Calculated properties

| Crystal | Symmetry | Case | Theory | Remark | Result | experiment |
|---|---|---|---|---|---|---|
| rhombohedral TiBiSc2O6 | R3 | fixed TiBiFe2O6 cell | revPBE | - | net magnetic moment 0.07 μB per atom | - |
| rhombohedral tungsten diselenide | R3m | fixed WS2 cell | PBE0@PBE | - | calculated smallest direct gap 2.775 eV | unstrained WSe2 (P63/mmc): smallest direct gap = 1.69 eV (0 K, reflectance of the A exciton) |
| PbZnTe2 | - | sheet | PET-MAD-S 1.6 (machine-learned potential) | without LO-TO splitting | highest zone-center phonon frequency 210 cm⁻¹ | - |
| orthorhombic BaCaZr2O6 | Cmmm | - | rigid-ion Morse (force field) | - | volume 14.2 Å³ per atom | - |